Simulation summary

Within r²SCAN, UOs2Si2 (I4/mmm) is found to have a largest atomic moment of 2.14 μB, a magnetisation of 0.00 T, a size of the spin polarisation at Fermi level of 0.0 % and a lead of parallel spins over the best other order of -5 meV per magnetic atom.
Pd8B (Pmmm) was studied in r²SCAN (remark: the magnetic order is undecided), where its largest atomic moment equals 0.18 μB, its magnetisation equals 0.07 T, its size of the spin polarisation at Fermi level equals 41 % and its lead of parallel spins over the best other order equals 1 meV per magnetic atom.
Within r2SCAN+rVV10, SrSc2Sb (Cmcm) (remark: the magnetic order is undecided) is found to have a largest atomic moment of 0.35 μB, a magnetisation of 0.08 T, a size of the spin polarisation at Fermi level of 3 % and a lead of parallel spins over the best other order of 0.0 meV per magnetic atom.
GdPd3P (P4/nmm) was studied in r²SCAN (remark: the magnetic order is undecided), where its largest atomic moment equals 7.04 μB, its magnetisation equals 0.95 T, its size of the spin polarisation at Fermi level equals 14 % and its lead of parallel spins over the best other order equals 3 meV per magnetic atom.
Within r²SCAN, ScMg2 (P63/mmc) is found to have a largest atomic moment of 0.33 μB, a magnetisation of 0.09 T, a size of the spin polarisation at Fermi level of 32 % and a lead of parallel spins over the best other order of 1 meV per magnetic atom.
LaPa3As4 (Pm-3m) was studied in r²SCAN, where its largest atomic moment equals 0.20 μB, its magnetisation equals 0.04 T, its size of the spin polarisation at Fermi level equals 9 % and its lead of parallel spins over the best other order equals 0.4 meV per magnetic atom.
Within r²SCAN, Li2Ta3WO12 (Cmm2) (remark: the magnetic order is undecided) is found to have a largest atomic moment of 0.08 μB, a magnetisation of 0.00 T, a size of the spin polarisation at Fermi level of 8 % and a lead of parallel spins over the best other order of 1 meV per magnetic atom.
Within GGA-PBE, YCo4In (F-43m) is found to have a largest atomic moment of 1.32 μB, a magnetisation of 0.62 T, a size of the spin polarisation at Fermi level of 68 % and a lead of parallel spins over the best other order of 29 meV per magnetic atom.
Y3MgNi2Ag (Pmmn) was studied in r²SCAN (remark: the magnetic order is undecided), where its largest atomic moment equals 0.26 μB, its magnetisation equals 0.05 T, its size of the spin polarisation at Fermi level equals 8 % and its lead of parallel spins over the best other order equals 1 meV per magnetic atom.
EuPb2Sb2 (P-3m1) was studied in r2SCAN+rVV10 (remark: the magnetic order is undecided), where its largest atomic moment equals 6.88 μB, its magnetisation equals 0.47 T, its size of the spin polarisation at Fermi level equals 60 % and its lead of parallel spins over the best other order equals 1.4 meV per magnetic atom.
Within r2SCAN+rVV10, CdI2-type vanadium(II) chloride is found to have a largest atomic moment of 2.42 μB, a magnetisation of 0.00 T and a lead of parallel spins over the best other order of -57 meV per magnetic atom.
ScFe2Si2 (I4/mmm) was studied in r²SCAN, where its largest atomic moment equals 2.50 μB, its magnetisation equals 0.79 T, its size of the spin polarisation at Fermi level equals 7 % and its lead of parallel spins over the best other order equals 23 meV per magnetic atom.
Within r²SCAN, Co2ZnGa (I4/mmm) is found to have a largest atomic moment of 1.16 μB, a magnetisation of 0.00 T, a size of the spin polarisation at Fermi level of 0.0 % and a lead of parallel spins over the best other order of -31.1 meV per magnetic atom.
BaPd3 (R-3m) was studied in r²SCAN (remark: the magnetic order is undecided), where its largest atomic moment equals 0.11 μB, its magnetisation equals 0.04 T, its size of the spin polarisation at Fermi level equals 14 % and its lead of parallel spins over the best other order equals 1 meV per magnetic atom.
FeBr3 (R-3) was studied in r2SCAN+rVV10, where its largest atomic moment equals 3.91 μB, its magnetisation equals 0.00 T and its lead of parallel spins over the best other order equals -16 meV per magnetic atom. As measured, FeBr3 (R-3) has an ordered moment of 4.9 μB (single crystal, for Fe, 4.8 K, single-crystal neutron diffraction).
Zr3Mn3BeAs2 (P-62m) was studied in r²SCAN, where its largest atomic moment equals 3.22 μB, its magnetisation equals 0.61 T, its size of the spin polarisation at Fermi level equals 42 % and its lead of parallel spins over the best other order equals 97.2 meV per magnetic atom.
Cr2N (P-31m) was studied in r²SCAN, where its largest atomic moment equals 2.17 μB, its magnetisation equals 0.00 T, its size of the spin polarisation at Fermi level equals 0.0 % and its lead of parallel spins over the best other order equals -143 meV per magnetic atom.
Within r²SCAN, NpO3 (neptunium trioxide) (I4/mcm) is found to have a largest atomic moment of 1.07 μB, a magnetisation of 0.00 T and a lead of parallel spins over the best other order of -35 meV per magnetic atom.
Within r²SCAN, Sr2CoO4 (I4/mmm) (remark: the magnetic order is undecided) is found to have a largest atomic moment of 1.95 μB, a magnetisation of 0.29 T and a size of the spin polarisation at Fermi level of 41 %.
Within r2SCAN+U, rock-salt MnO (Fm-3m) is found to have a largest atomic moment of 4.25 μB, a magnetisation of 0.00 T and a lead of parallel spins over the best other order of -71 meV per magnetic atom. Measurements on it find an ordered moment of 4.58 μB (for Mn).
LaGdAc2O6 (Pm) was studied in r²SCAN, where its largest atomic moment equals 6.85 μB.
BaLaGa (Pmmn) was studied in r2SCAN+rVV10, where its largest atomic moment equals 0.13 μB and its magnetisation equals 0.02 T.
Within r²SCAN, UGa2 (P6/mmm) is found to have a largest atomic moment of 2.56 μB, a magnetisation of 0.00 T, a size of the spin polarisation at Fermi level of 0.0 % and a lead of parallel spins over the best other order of -93 meV per magnetic atom. As measured, it has an ordered moment of 3 μB (for U, neutron diffraction) and a saturation moment per atom of 0.903 μB (AlB2 type, magnetization).
MnCu3Be4 (Im-3m) was studied in r²SCAN, where its largest atomic moment equals 2.92 μB, its magnetisation equals 0.00 T, its size of the spin polarisation at Fermi level equals 0.0 % and its lead of parallel spins over the best other order equals -97 meV per magnetic atom.
half-Heusler TiFeSb was studied in r²SCAN, where its largest atomic moment equals 2.04 μB, its magnetisation equals 0.21 T and its size of the spin polarisation at Fermi level equals 84 %.
Within r2SCAN+U, Tl2Mn2O7 (Fd-3m) is found to have a largest atomic moment of 2.70 μB, a magnetisation of 0.57 T and a lead of parallel spins over the best other order of 19 meV per magnetic atom. As measured, it has an ordered moment of 2.91 μB (for Mn, neutron diffraction) and a saturation magnetisation of 0.4 T.
Within r²SCAN, Mo2S3 (molybdenum sesquisulfide) (P21/m) is found to have a largest atomic moment of 0.10 μB, a magnetisation of 0.02 T, a size of the spin polarisation at Fermi level of 33 % and a lead of parallel spins over the best other order of 4 meV per magnetic atom.
GdCu2Si2 (I4/mmm) was studied in r²SCAN, where its largest atomic moment equals 7.08 μB, its magnetisation equals 0.00 T, its size of the spin polarisation at Fermi level equals 0.0 % and its lead of parallel spins over the best other order equals -6 meV per magnetic atom. Measurements on it find an ordered moment of 7.2 μB (for Gd, give or take 0.4, at 2 K).
Mn4CoSb4 (Pmm2) was studied in r²SCAN, where its largest atomic moment equals 3.90 μB, its magnetisation equals 1.06 T, its size of the spin polarisation at Fermi level equals 2 % and its lead of parallel spins over the best other order equals 54.3 meV per magnetic atom.
Within r²SCAN, BaLaCuO4 (P4/nmm) is found to have a largest atomic moment of 0.71 μB, a magnetisation of 0.00 T, a size of the spin polarisation at Fermi level of 0.0 % and a lead of parallel spins over the best other order of -45 meV per magnetic atom.
Within r²SCAN, Np2Ni3As4 (Pm) is found to have a largest atomic moment of 3.68 μB, a magnetisation of 0.01 T, a size of the spin polarisation at Fermi level of 15 % and a lead of parallel spins over the best other order of -21 meV per magnetic atom.
Ce2NiCu (Fm-3m) was studied in r²SCAN, where its largest atomic moment equals 0.83 μB, its magnetisation equals 0.00 T, its size of the spin polarisation at Fermi level equals 0.0 % and its lead of parallel spins over the best other order equals -13 meV per magnetic atom.